Calculated properties

ZnInNO(010) slab (space group Pmc2$_1$), d$_{slab}$ = 11.6 Å by PBEsol => ionisation energy 5.52 eV
ZrWMoS$_6$ (space group Cm), 2D sheet, 1L by LDA => ionisation energy 6.39 eV
KPbP(11$\bar{2}$0) slab (space group P6$_3$mc), d$_{slab}$ = 8.3 Å by r2SCAN => ionisation energy 3.34 eV
nickel(III) fluoride (NiF$_3$), (11$\bar{2}$0) slab, approx. thickness 10 Å, Br instead of the outermost F by HSE06 => ionisation energy 7.40 eV
gray tin (elemental tin), (311) slab, hydrogen-terminated film, 9.9 Å thick by PBEsol => ionisation energy 4.76 eV
SrCu$_2$SiS$_4$(100) slab (space group I$\bar{4}$2m), d$_{slab}$ = 12.3 Å by HSE06 => ionisation energy 5.60 eV
zinc telluride (ZnTe), (110) slab, d$_{slab}$ = 4.3 Å by LDA => ionisation energy 5.43 eV [lab value: ionisation energy = 5.75 eV ((110) face)]
cadmium(II) chloride (CdCl$_2$) (space group R$\bar{3}$m), 2D sheet, 3-layer stack by r2SCAN => ionisation energy 8.34 eV
strontium zincate (SrZnO$_2$) (space group P3$_1$21), (10$\bar{1}$0) slab, d$_{slab}$ = 6.5 Å by LDA => ionisation energy 4.09 eV
ScInS$_3$, point defect La$_{Sc}$ in a sheet, on 1 of 4 sublattice sites by r2SCAN (remark: doubtful) => ionisation energy 6.71 eV
In$_6$TeS$_3$Se$_2$ (space group Cm), 2D sheet, 2-layer stack by LDA (remark: doubtful) => ionisation energy 5.92 eV
BaMgBiH(100) slab (space group P4/nmm), d$_{slab}$ = 4.7 Å by r2SCAN => ionisation energy 3.18 eV
magnesium metatitanate (MgTiO$_3$) (space group P$\bar{1}$), (100) slab, d$_{slab}$ = 10.0 Å by HISS => ionisation energy 7.22 eV
ZrTeHI, point defect Se$_{Te}$ in a sheet, on 1 of 9 sublattice sites by HSEsol (remark: doubtful) => ionisation energy 4.85 eV
Ba$_2$BiNbO$_6$(010) slab (space group C2/m), d$_{slab}$ = 12.0 Å by HSE06 => ionisation energy 5.80 eV
KSrSb (space group P63/mmc), (10-10) surface, 10.0 Å film by r2SCAN+SOC => ionisation energy 3.65 eV
SrMg$_2$I$_6$ (space group C2/m), 2D sheet, 2-layer stack by rev-vdW-DF2 => ionisation energy 6.60 eV
BaMgBiF(100) slab (space group P4/nmm), d$_{slab}$ = 7.0 Å by PBEsol+D3 => ionisation energy 2.91 eV
YTlGeBr$_6$(11$\bar{2}$0) slab (space group P312), d$_{slab}$ = 3.6 Å by r2SCAN (remark: doubtful: the cell's symmetry or starting geometry may have kept it from a lower structure) => ionisation energy 6.76 eV
Y$_2$CBr$_2$ (space group R$\bar{3}$m), 2D sheet, 1L by r2SCAN+D3(BJ)-ATM => ionisation energy 5.87 eV
Ca$_3$HfZr$_2$N$_6$(100) slab (space group C2/m), d$_{slab}$ = 21.1 Å by HSEsol => ionisation energy 3.86 eV
uranyl difluoride (UO$_2$F$_2$), 2D sheet by PBEsol+U => ionisation energy 9.29 eV
Hf$_2$S$_3$Te, 2D sheet by BEEF-vdW (remark: doubtful) => ionisation energy 5.26 eV
La2ScInO6 (space group P21/c), (010) surface, 5.7 Å film by HSE06 => ionisation energy 5.81 eV